## Ba₄Y₂ScInSe₁₀ (Cm)
r2SCAN meta-GGA results
formation energy: -2.08 eV per atom

## stannite copper zinc tin selenide, +0.8% uniaxial strain along [100]
DFT (PBE) results
volume: 24.0 Å³ per atom
experiment: unstrained Cu2ZnSnSe4 (I-42m): volume 22.93 Å³/atom (diffraction)

## rock-salt magnesium monosulfide (Fm3̄m)
DFT (PBEsol) results
density: 2.697 g/cm³
mean distance to the nearest neighbour: 2.589 Å
lattice constant a: 5.178 Å
mean distance from the Mg site to its 6 nearest neighbours: 2.589 Å
experiment: density 2.68 g/cm³ (cubic, theoretical density), a = 5.2 Å (cubic, 298 K)

## PdNi₃Sn₄ (Pm)
DFT (PBEsol) results
density: 9.242 g/cm³
mean distance to the nearest neighbour: 2.551 Å
lattice constant a: 5.864 Å
lattice constant b: 3.840 Å
lattice constant c: 6.044 Å
β of the conventional cell: 90.01 °

## orthorhombic cobalt diantimonide, +2% uniaxial strain along [010]
DFT (PBEsol) results
lattice constant a: 5.517 Å
lattice constant b: 6.455 Å
lattice constant c: 3.340 Å
density: 8.444 g/cm³
mean distance to the nearest neighbour: 2.528 Å
shortest distance from Co to its first shell of neighbours: 2.528 Å
experiment: unstrained CoSb2 (P21/c): density 8.34 g/cm³ (300 K)

## Sc2Ta2Al3 (P6/mmm), +0.5% biaxial strain in the (0001) plane
DFT (PBE) results
density of states within about 0.2 eV of the Fermi level: 0.578 states/eV per atom

## LaScP (I4/mmm)
PET-OMAD-S (machine-learned potential) results
lowest optical phonon at the zone centre (negative if imaginary): 108.7 cm⁻¹

## PbSnCl4 (R-3m), -3.6% biaxial strain in the (11-20) plane, other dimensions held
DFT (PBE) results
mean distance to the nearest neighbour: 2.927 Å
shortest distance from Sn to its first shell of neighbours: 2.914 Å
longest distance from Sn to its first shell of neighbours: 2.981 Å

## WZ indium monoarsenide, -1% uniaxial strain along [1-100]
PET-OMAD-S (machine-learned potential) results
remark: without LO-TO splitting
highest zone-center phonon frequency: 211 cm⁻¹
experiment: InAs (P63mc): highest zone-centre phonon 217.2 cm⁻¹ (nanostructure, 78 K, Raman scattering)

## 15R-carborundum, +2.4% biaxial strain in the (0001) plane
DFT-LDA results
mean electron effective mass: 0.33 electron masses
experiment: unstrained SiC (15R, R3m): electron mass 1 m_e

## InGaS2Te (Imm2)
DFT (PBEsol) results
hole mass (harmonic mean over directions): 0.532 m_e

## Sc₂Ga₂Al₃N₇ (Cm)
PET-OMAD-S (machine-learned potential) results
volume: 9.5 Å³ per atom

## RbZn₂BO₃H₂ (R32)
SevenNet-0 (machine-learned potential) results
remark: doubtful: it relaxed to a cell whose proportions differ from the given one's by over 8%
shear modulus (Hill average): 16.40 GPa
Young's modulus (Hill average): 40.10 GPa
elastic constant C11: 92.42 GPa
elastic constant C12: 33.32 GPa
elastic constant C13: 1.78 GPa
elastic constant C33: 22.05 GPa

## HfZrTiN₃ (I4mm)
DFT (PBEsol) results
formation energy: -1.93 eV per atom

## MnFePtNi5 (Immm), -1% uniaxial strain along [001]
r2SCAN meta-GGA results
net magnetic moment: 1.33 μB per atom

## PtNiAuZn (F4̄3m)
r2SCAN meta-GGA results
mean Fermi velocity: 4.948 10⁵ m/s

## lead zirconate titanate 50/50 (P4/mmm)
LAK results
theoretical smallest direct gap: 2.198 eV

## AuBiSeTe (P3m1), at 2 GPa
DFT (PBE) results
lattice constant a: 4.376 Å
lattice constant c: 7.471 Å
density: 8.209 g/cm³
mean distance to the nearest neighbour: 2.775 Å
mean distance from the Bi site to its first shell of neighbours: 2.898 Å

## HgBa₂CuO₄ (P4/mmm)
DFT (PBEsol) results
lattice constant a: 3.863 Å
lattice constant c: 9.580 Å
density: 7.001 g/cm³
mean distance to the nearest neighbour: 2.140 Å
shortest distance from Ba to its first shell of neighbours: 2.702 Å
longest distance from Ba to its first shell of neighbours: 2.885 Å
experiment: a = 3.87, c = 9.51 Å (tetragonal Hg-1201)

## CoNi₃Si₈ (Cmmm), +1% biaxial strain in the (001) plane
MACE-MPA-0 (machine-learned potential) results
volume: 13.4 Å³ per atom

## CSi₁₃ (R3)
SCAN results
volume: 18.2 Å³ per atom

## Ba₃ZrTi₂O₉ (Pmm2), +3.6% biaxial strain in the (001) plane, other dimensions held
SevenNet-0 (machine-learned potential) results
energy relative to the unstrained cell: 36.90 meV/atom
mean in-plane stress, positive in tension: 10.61 GPa

## InAl3 (P63/mmc)
DFT (PBEsol) results
remark: doubtful: it includes the strain energy of another functional's geometry
formation energy: 0.15 eV per atom

## PtNi3Si4 (Pm), +1.5% biaxial strain in the (001) plane
GFN1-xTB (tight binding) results
remark: doubtful: it relaxed to a cell whose proportions differ from the given one's by over 8%
energy relative to the unstrained cell: 1.642 meV/atom
mean in-plane stress, positive in tension: 1.249 GPa